[HSE06+D3(BJ)] triclinic C₂₂H₁₂O₄ (No. 2) (remark: doubtful: it includes the strain energy of another functional's geometry): formation energy = -0.10 eV/atom
[DFT-LDA] CoNiCu4Al4 (Cm): density of states within about 0.2 eV of the Fermi level = 0.532 states/eV per atom
[vdW-DF] rhombohedral Hg₄CdS₃Se₂ (No. 160): density of states within about 0.2 eV of the Fermi level = 0.384 states/eV per atom
[DFT (PBEsol)] Cd5Sn3 (P4/mmm): density of states within about 0.2 eV of the Fermi level = 0.401 states/eV per atom
[r2SCAN+D3(BJ)+SOC] orthorhombic C₇BrF₄N (No. 33), under 2 GPa: computed band gap = 3.24 eV
[r2SCAN meta-GGA] rhombohedral Ni-Ag-Cu compound NiAg₂Cu₄ (No. 160), under 10 GPa: net magnetic moment = 0.06 μB/atom
[HSE06 hybrid DFT] RbYSe2 (R-3m): computed smallest direct gap = 3.654 eV
[DFT (PBEsol)] orthorhombic GeSiC (No. 46), under 6 GPa: volume = 12.8 Å³/atom
[DFT (PBEsol)] SiC (P-4m2), +1% biaxial strain in the (001) plane: volume = 10.6 Å³/atom; vs experiment: unstrained SiC (R3m): volume = 10.36 Å³/atom (diffraction)
[DFT (PBEsol)] tetragonal Fe-Pb compound Fe₅Pb (No. 123), NSP calculation: density of states within about 0.4 eV of the Fermi level = 2.211 states/eV per atom
[DFT-LDA] tetragonal Fe-Zn compound FeZn₂ (No. 139), UUD spin structure: net magnetic moment = 0.28 μB/atom
[MACE-MPA-0+D3(BJ) (machine-learned potential)] BiSeCl (P21/m): formation energy = -0.80 eV/atom
[DFT-LDA] trigonal SrB₂O₃F₂ (No. 157): hole mass (harmonic mean over directions) = 1.742 m_e, shear modulus (Hill average) = 77.88 GPa, Young's modulus (Hill average) = 189.5 GPa, elastic constant C11 = 300.0 GPa, elastic constant C12 = 82.45 GPa
[Hartree-Fock] rhombohedral Mn₃WO₆ (manganese tungsten oxide) (No. 148), ε = -1.5% along [112̄0], all other strain components zero (remark: not the ground state): largest spin moment on one atom = 4.726 μB; vs experiment: unstrained Mn3WO6 (Ni3TeO6-type, R3): ordered moment = 4.4 μB (for Mn, 5 K, neutron powder diffraction)
[MACE-MPA-0 (machine-learned potential)] Ga3Al5N7As (R3m): shear modulus (Hill average) = 74.72 GPa, Young's modulus (Hill average) = 192.9 GPa, elastic constant C11 = 266.6 GPa, elastic constant C12 = 91.27 GPa, elastic constant C13 = 93.48 GPa, elastic constant C33 = 296.8 GPa
[HSE06 hybrid DFT] orthorhombic Al₂Te₅ (aluminum telluride) (No. 36), cell parameters taken from In₂Te₅: computed smallest direct gap = 1.619 eV
[M06-SX] monoclinic Mg₃Cd₂HgTe₆ (magnesium cadmium mercury telluride) (No. 8), ε = +3% along [100], all other strain components zero: computed smallest direct gap = 1.808 eV
[r2SCAN meta-GGA] tetragonal Ti-Co-Al compound Ti₃Co₅Al₂ (No. 123), +2.4% (001) biaxial strain, out-of-plane dimension fixed (remark: doubtful): net magnetic moment = 0.32 μB/atom
[MACE-MPA-0 (machine-learned potential)] Hf2Co7 (C2/m): volume = 12.9 Å³/atom
[r2SCAN50+SOC] monoclinic C₃Cl₃N₃ (No. 15): computed smallest direct gap = 8.260 eV
[revTPSS] cubic Re₃Si (rhenium silicide) (No. 225): volume = 13.9 Å³/atom
[BEEF-vdW] trigonal NiGe₄ (nickel germanide) (No. 152): density of states within about 0.4 eV of the Fermi level = 0.384 states/eV per atom
[r2SCAN+D3(BJ)] monoclinic GaBr₂I (No. 12), under 6 GPa (remark: doubtful): mean electron effective mass = 1.03 m_e
[r2SCAN meta-GGA] tetragonal zircon bismuth vanadate (No. 141): volume = 14.4 Å³/atom; vs experiment: volume = 14.63 Å³/atom (diffraction)
[HSE06 hybrid DFT] Zr6FeBi2 (P-62m): formation energy = -0.25 eV/atom
[r2SCAN meta-GGA] Li2AgF3 (P-3m1): formation energy = -2.52 eV/atom
[PET-OMAD-S (machine-learned potential)] La2PtAs2 (P63/mmc), -1.5% biaxial strain in the (0001) plane: energy relative to the unstrained cell = 4.633 meV/atom, mean in-plane stress, positive in tension = -2.144 GPa
[HSE06+D3(BJ)] monoclinic C₁₂H₈AgN₅O₃ (No. 5): computed smallest direct gap = 3.155 eV
[r2SCAN+D3(BJ)] orthorhombic C₃H₂₀N₄O₁₀ (No. 42), under 2 GPa: lattice constant a = 6.676 Å, lattice constant b = 15.58 Å, lattice constant c = 10.45 Å, density = 1.664 g/cm³, mean distance to the nearest neighbour = 1.090 Å, shortest distance from O to its first shell of neighbours = 0.976 Å; vs experiment: C3H20N4O10 (Fmm2): a = 7.192, b = 15.891, c = 10.491 Å (diffraction, on the paper's own axes)
[r2SCAN meta-GGA] wurtzite-stannite Cu₂HgGeS₄ (No. 31), +1.5% isotropic strain within the (010) plane: volume = 20.2 Å³/atom; vs experiment: unstrained Cu2HgGeS4 (I-42m): volume = 19.84 Å³/atom (diffraction)
[r2SCANh] monoclinic Ba₄Al₂Ge₂AsP (No. 6): computed band gap = 0.72 eV
[B3LYP] monoclinic SrMoWS₆ (strontium molybdenum tungsten sulfide) (No. 12): computed band gap = 1.53 eV